Computed values

Compound & Symmetry & System & Theory & Remark & Result & experiment \\
\hline
wurtzite Al$_{0.75}$Sc$_{0.25}$N in which Mg replaces 12.5% of the cations and 4.17% of the N sites are left vacant for charge compensation & - & zero stress, one Al$_{30}$Sc$_{12}$Mg$_6$N$_{46}$ special quasirandom structure (SQS) & r²SCAN+rVV10 & not checked against measurements & lattice constant a 3.272 Å; lattice parameter c 4.998 Å & - \\
Mg-Mo co-doped h-BN-like AlN (12.5% Mg, 4.17% Mo of cation sites), constrained to be planar & - & zero stress, one Al$_{40}$Mg$_6$Mo$_2$N$_{48}$ special quasirandom structure (SQS) & DFT-r2SCAN & not checked against measurements & lattice constant a 3.331 Å; lattice parameter c 4.206 Å & - \\
polar Pca2₁ HfO$_2$ containing Mg on 3.12% of cation sites together with compensating O-site vacancies on 1.56% of O sites & - & (001) layer biaxially strained by -2%, one Hf$_{31}$MgO$_{63}$ quasirandom cell, no configurational averaging & DFT-r2SCAN & not checked against measurements & lattice constant a 5.134 Å; b-axis lattice parameter 4.927 Å; lattice parameter c 5.134 Å & - \\
wz-GaN:Zn,Si with 8.33% Zn and 8.33% Si as percentages of all cation sites & - & (0001) layer biaxially strained by -2%, one Ga$_{40}$Zn$_4$Si$_4$N$_{48}$ quasirandom cell, no configurational averaging & DFT-PBEsol & not checked against measurements & lattice constant a 3.104 Å; lattice parameter c 5.221 Å & - \\
Ba/F co-substituted rutile TiO$_2$ (1 Ti-site Ba and 2 O-site F per 16 f.u.) & - & most stable configuration found, cell and ions fully relaxed, P1 symmetry, ideal rutile axes (a ≤ b) & r²SCAN+rVV10 & not checked against measurements; the rutile cell is partly reconstructed; the rutile cell can't hold a distortion that may lower it & a 4.645 Å; unit cell parameter b 4.663 Å; c 3.028 Å; formula-unit volume 32.78 Å³; largest departure of a unit-cell angle from 90° 1.0 deg & - \\
periodic (110) heterostructure of alternating B1-phase MgO and BeO layers & - & layer thicknesses of 4 and 2 cation planes, no external stress, P21 phase, pseudocubic a ≤ b & r²SCAN+rVV10 & not checked against measurements & a 3.907 Å; unit cell parameter b 4.257 Å; c 4.317 Å; formula-unit volume 17.92 Å³; largest departure of a unit-cell angle from 90° 3.3 deg & - \\
wurtzite Zn0.67Mg0.33O with Se on 8.33% of the anion sites & - & stress-free, one quasi-random Zn32Mg16O44Se4 cell & DFT (LDA) & not checked against measurements & lattice constant a 3.261 Å; lattice parameter c 5.220 Å & - \\
polar Pca2₁ ZrO$_2$ containing Dy on 6.25% of cation sites together with compensating O-site vacancies on 1.56% of O sites & - & zero stress, one Zr$_{30}$Dy$_2$O$_{63}$ special quasirandom structure (SQS) & DFT (LDA) & not checked against measurements & lattice constant a 5.223 Å; b-axis lattice parameter 5.032 Å; lattice parameter c 5.060 Å & - \\
orthorhombic Pca2_1 HfO$_2$ with Al and Ti on 6.25% and 3.12% of the cation sites and compensating V_O on 1.56% of the O sites & - & zero stress, one Hf$_{29}$Al$_2$TiO$_{63}$ special quasirandom structure (SQS) & DFT-HSE06 & not checked against measurements & lattice constant a 5.252 Å; b-axis lattice parameter 4.999 Å; lattice parameter c 5.046 Å & - \\
Os & P6$_3$/mmc & - & DFT-r2SCAN & - & a 2.740 Å; c 4.322 Å & a = 2.73, c = 4.32 Å (hexagonal) \\
Al$_{0.67}$Sc$_{0.33}$N, layered hexagonal, buckling suppressed by constraint, Ga dopant on 8.33% of cation sites & - & Al$_{28}$Sc$_{16}$Ga$_4$N$_{48}$ SQS supercell, one configuration, coherent with wurtzite (0001) at 0% biaxial strain & DFT-r2SCAN & not checked against measurements & lattice constant a 3.268 Å; lattice parameter c 4.545 Å & - \\
wurtzite-type Al$_{0.67}$Sc$_{0.33}$N doped with hafnium on 4.17% of the cation sites and carbon on 4.17% of the anion sites & - & zero stress, one Al$_{30}$Sc$_{16}$Hf$_2$C$_2$N$_{46}$ special quasirandom structure (SQS) & DFT (LDA) & not checked against measurements & lattice constant a 3.289 Å; lattice parameter c 4.855 Å & - \\
wurtzite GaN with La on 33.3% of the cation sites & - & (0001) film at -1% biaxial strain, one quasi-random Ga32La16N48 cell & DFT-r2SCAN & not checked against measurements & lattice constant a 3.410 Å; lattice parameter c 5.583 Å & - \\
layered hexagonal (held flat) Ga0.75Sc0.25N with Lu on 2.08% of the cation sites & - & stress-free, one quasi-random Ga35Sc12LuN48 cell & DFT (LDA) & not checked against measurements & lattice constant a 3.401 Å; lattice parameter c 4.521 Å & - \\
RP-structured Sr$_5$Ti$_4$O$_{13}$ & - & stress-free, space group Ccce, the ideal Ruddlesden-Popper cell's axes a ≤ b & DFT (LDA) & this method missed its lab check & a 3.848 Å; unit cell parameter b 3.848 Å; c 35.519 Å; formula-unit volume 262.95 Å³ & - \\
AlN in the wurtzite structure with 12.5% Mg and 12.5% Hf cation substitution and sequential dopant filling of adjacent basal planes & - & no applied stress or strain, modeled with an Al$_{36}$Mg$_6$Hf$_6$N$_{48}$ cell & r²SCAN+rVV10 & not checked against measurements & lattice constant a 3.176 Å; lattice parameter c 5.124 Å & - \\
Al$_{0.67}$Sc$_{0.33}$N, layered hexagonal, buckling suppressed by constraint, Ga dopant on 16.7% of cation sites & - & Al$_{24}$Sc$_{16}$Ga$_8$N$_{48}$ SQS supercell, one configuration, coherent with wurtzite (0001) at 0% biaxial strain & DFT-PBEsol & not checked against measurements & lattice constant a 3.273 Å; lattice parameter c 4.553 Å & - \\
wurtzite AlN doped with 25% Gd on the cation sites & - & zero stress, one Al$_{36}$Gd$_{12}$N$_{48}$ special quasirandom structure (SQS) & DFT-PBEsol & not checked against measurements & lattice constant a 3.293 Å; lattice parameter c 5.158 Å & - \\
wurtzite AlN doped with 33.3% Lu on the cation sites & - & (0001) layer biaxially strained by -1%, one Al$_{32}$Lu$_{16}$N$_{48}$ quasirandom cell, no configurational averaging & DFT (LDA) & not checked against measurements & lattice constant a 3.257 Å; lattice parameter c 5.113 Å & - \\
rock salt GaN with Sc on 58.3% of the cation sites & - & stress-free, one quasi-random Sc28Ga20N48 cell & r²SCAN+rVV10 & - & lattice constant a 4.386 Å & - \\
O-doped wurtzite Al$_{0.75}$Sc$_{0.25}$N with O on 6.25% of anion sites and charge-compensating vacancies on 2.08% of cation sites & - & zero stress, one Al$_{35}$Sc$_{12}$N$_{45}$O$_3$ special quasirandom structure (SQS) & DFT-r2SCAN & not checked against measurements & lattice constant a 3.225 Å; lattice parameter c 5.012 Å & - \\
h-BN-like GaN with 6.25% Ge and 2.08% compensating vacancies on the cation sublattice, constrained to be planar & - & zero stress, one Ga$_{44}$Ge$_3$N$_{48}$ special quasirandom structure (SQS) & r²SCAN+rVV10 & not checked against measurements & lattice constant a 3.292 Å; lattice parameter c 4.715 Å & - \\
HfB$_2$ & P6/mmm & - & DFT-r2SCAN & - & a 3.137 Å; c 3.479 Å & a = 3.142, c = 3.476 Å \\
wurtzite GaN doped with 16.7% Lu on the cation sites & - & zero stress, one Ga$_{40}$Lu$_8$N$_{48}$ special quasirandom structure (SQS) & DFT-r2SCAN & not checked against measurements & lattice constant a 3.272 Å; lattice parameter c 5.243 Å & - \\